Calculated properties

- Ga$_2$PdMn [P4/mmm, #123]: r2SCAN meta-GGA (remark: metallic, and in good metals electrons carry most of the heat) Pugh's ductility index (B/G) 2.48, longitudinal acoustic velocity 4.56 km/s, transverse speed of sound 2.33 km/s, v$_m$ 2.62 km/s, Debye characteristic temperature 320 K, glass limit of κ$_{lat}$ 0.87 W/m·K
- CuCaRbH$_4$ [P2$_1$/m, #11]: r2SCAN meta-GGA Pugh's ductility index (B/G) 1.91, longitudinal acoustic velocity 3.72 km/s, transverse speed of sound 2.06 km/s, v$_m$ 2.30 km/s, Debye characteristic temperature 276 K, glass limit of κ$_{lat}$ 0.71 W/m·K
- AgCrTiS4 [P2/m]: r2SCAN meta-GGA Pugh's ductility index (B/G) 2.74, longitudinal acoustic velocity 4.73 km/s, transverse speed of sound 2.34 km/s, v$_m$ 2.63 km/s, Debye characteristic temperature 293 K, glass limit of κ$_{lat}$ 0.73 W/m·K
- AuPd$_4$Mn [C2/m, #12]: r2SCAN meta-GGA (remark: metallic, and in good metals electrons carry most of the heat) Pugh's ductility index (B/G) 3.12, longitudinal acoustic velocity 4.38 km/s, transverse speed of sound 2.08 km/s, v$_m$ 2.34 km/s, Debye characteristic temperature 280 K, glass limit of κ$_{lat}$ 0.77 W/m·K
- Mg3PdPt2Ga3 [P-62m]: r2SCAN meta-GGA (remark: metallic, and in good metals electrons carry most of the heat) Pugh's ductility index (B/G) 2.72, longitudinal acoustic velocity 4.10 km/s, transverse speed of sound 2.03 km/s, v$_m$ 2.28 km/s, Debye characteristic temperature 268 K, glass limit of κ$_{lat}$ 0.71 W/m·K
- Tb2CoGa8 [P4/mmm]: r2SCAN meta-GGA (remark: metallic, and in good metals electrons carry most of the heat) Pugh's ductility index (B/G) 1.56, longitudinal acoustic velocity 4.50 km/s, transverse speed of sound 2.65 km/s, v$_m$ 2.93 km/s, Debye characteristic temperature 335 K, glass limit of κ$_{lat}$ 0.80 W/m·K
- wurtzite-stannite Cu2ZnGeS4 [Pmn21]: r2SCAN meta-GGA Pugh's ductility index (B/G) 2.21, longitudinal acoustic velocity 5.47 km/s, transverse speed of sound 2.91 km/s, v$_m$ 3.25 km/s, Debye characteristic temperature 365 K, glass limit of κ$_{lat}$ 0.90 W/m·K; vs observed: Cu2ZnGeS4 (I-42m): Debye temperature 340 K (polycrystal, from elastic constants, from ultrasonic pulse-echo speeds of sound)
- In$_2$YLaSe$_4$ [P2/m, #10]: r²SCAN+rVV10 Pugh's ductility index (B/G) 1.81, longitudinal acoustic velocity 3.59 km/s, transverse speed of sound 2.03 km/s, v$_m$ 2.25 km/s, Debye characteristic temperature 217 K, glass limit of κ$_{lat}$ 0.44 W/m·K
- Mg$_5$CaS$_6$ [C2/m, #12]: r2SCAN meta-GGA Pugh's ductility index (B/G) 1.45, longitudinal acoustic velocity 7.40 km/s, transverse speed of sound 4.44 km/s, v$_m$ 4.91 km/s, Debye characteristic temperature 552 K, glass limit of κ$_{lat}$ 1.3 W/m·K
- Cu$_3$Co$_2$Zr$_3$ [P-62m, #189]: r2SCAN meta-GGA (remark: metallic, and in good metals electrons carry most of the heat) Pugh's ductility index (B/G) 2.59, longitudinal acoustic velocity 5.06 km/s, transverse speed of sound 2.56 km/s, v$_m$ 2.87 km/s, Debye characteristic temperature 341 K, glass limit of κ$_{lat}$ 0.90 W/m·K
- Mn$_{23}$Er$_6$ [Fm-3m, #225]: r2SCAN meta-GGA (remark: metallic, and in good metals electrons carry most of the heat) Pugh's ductility index (B/G) 1.11, longitudinal acoustic velocity 4.54 km/s, transverse speed of sound 2.90 km/s, v$_m$ 3.19 km/s, Debye characteristic temperature 367 K, glass limit of κ$_{lat}$ 0.86 W/m·K
- Pt$_3$PdSe$_8$ [R-3m, #166]: r²SCAN+rVV10 Pugh's ductility index (B/G) 1.97, longitudinal acoustic velocity 2.89 km/s, transverse speed of sound 1.59 km/s, v$_m$ 1.77 km/s, Debye characteristic temperature 187 K, glass limit of κ$_{lat}$ 0.42 W/m·K
- Ga$_2$CuCa$_2$ [C2/m, #12]: r2SCAN meta-GGA (remark: metallic, and in good metals electrons carry most of the heat) Pugh's ductility index (B/G) 1.96, longitudinal acoustic velocity 4.51 km/s, transverse speed of sound 2.49 km/s, v$_m$ 2.77 km/s, Debye characteristic temperature 294 K, glass limit of κ$_{lat}$ 0.67 W/m·K
- AlMoV [P3m1, #156]: r2SCAN meta-GGA (remark: metallic, and in good metals electrons carry most of the heat) Pugh's ductility index (B/G) 2.14, longitudinal acoustic velocity 6.88 km/s, transverse speed of sound 3.69 km/s, v$_m$ 4.12 km/s, Debye characteristic temperature 502 K, glass limit of κ$_{lat}$ 1.3 W/m·K
- FeMn$_3$N$_4$ [I-42m, #121]: r2SCAN meta-GGA (remark: metallic, and in good metals electrons carry most of the heat) Pugh's ductility index (B/G) 2.96, longitudinal acoustic velocity 6.55 km/s, transverse speed of sound 3.16 km/s, v$_m$ 3.55 km/s, Debye characteristic temperature 475 K, glass limit of κ$_{lat}$ 1.4 W/m·K
- Co$_3$Sc$_2$Si$_5$ [C2/c, #15]: r2SCAN meta-GGA (remark: metallic, and in good metals electrons carry most of the heat) Pugh's ductility index (B/G) 1.79, longitudinal acoustic velocity 7.51 km/s, transverse speed of sound 4.25 km/s, v$_m$ 4.73 km/s, Debye characteristic temperature 591 K, glass limit of κ$_{lat}$ 1.6 W/m·K
- Pt$_3$Sr$_4$P [Pmm2, #25]: r2SCAN meta-GGA (remark: metallic, and in good metals electrons carry most of the heat) Pugh's ductility index (B/G) 1.97, longitudinal acoustic velocity 3.38 km/s, transverse speed of sound 1.86 km/s, v$_m$ 2.07 km/s, Debye characteristic temperature 206 K, glass limit of κ$_{lat}$ 0.44 W/m·K
- CuPd$_3$La$_2$Si$_4$ [P-4m2, #115]: r2SCAN meta-GGA (remark: metallic, and in good metals electrons carry most of the heat) Pugh's ductility index (B/G) 2.18, longitudinal acoustic velocity 5.33 km/s, transverse speed of sound 2.85 km/s, v$_m$ 3.18 km/s, Debye characteristic temperature 360 K, glass limit of κ$_{lat}$ 0.89 W/m·K
- Ca4ZnCoSi4O14 [P-4]: r²SCAN+U Pugh's ductility index (B/G) 2.70, longitudinal acoustic velocity 6.59 km/s, transverse speed of sound 3.28 km/s, v$_m$ 3.68 km/s, Debye characteristic temperature 470 K, glass limit of κ$_{lat}$ 1.3 W/m·K
- CoRu3As8 [P2/m]: r2SCAN meta-GGA Pugh's ductility index (B/G) 1.37, longitudinal acoustic velocity 6.19 km/s, transverse speed of sound 3.76 km/s, v$_m$ 4.16 km/s, Debye characteristic temperature 486 K, glass limit of κ$_{lat}$ 1.2 W/m·K
- La2Cu4AsP3 [P-4m2]: r2SCAN meta-GGA (remark: metallic, and in good metals electrons carry most of the heat) Pugh's ductility index (B/G) 2.45, longitudinal acoustic velocity 4.96 km/s, transverse speed of sound 2.55 km/s, v$_m$ 2.86 km/s, Debye characteristic temperature 330 K, glass limit of κ$_{lat}$ 0.84 W/m·K
- Co$_3$Sr$_8$N$_8$ [C2/m, #12]: r2SCAN meta-GGA Pugh's ductility index (B/G) 1.79, longitudinal acoustic velocity 4.82 km/s, transverse speed of sound 2.73 km/s, v$_m$ 3.03 km/s, Debye characteristic temperature 340 K, glass limit of κ$_{lat}$ 0.81 W/m·K
- Ag$_5$Pd$_5$Ba$_2$ [Pmmm, #47]: r2SCAN meta-GGA (remark: metallic, and in good metals electrons carry most of the heat) Pugh's ductility index (B/G) 2.32, longitudinal acoustic velocity 3.93 km/s, transverse speed of sound 2.06 km/s, v$_m$ 2.30 km/s, Debye characteristic temperature 250 K, glass limit of κ$_{lat}$ 0.59 W/m·K
- Zn6GaAl5 [Cmmm]: r2SCAN meta-GGA (remark: metallic, and in good metals electrons carry most of the heat) Pugh's ductility index (B/G) 3.18, longitudinal acoustic velocity 4.79 km/s, transverse speed of sound 2.26 km/s, v$_m$ 2.54 km/s, Debye characteristic temperature 304 K, glass limit of κ$_{lat}$ 0.84 W/m·K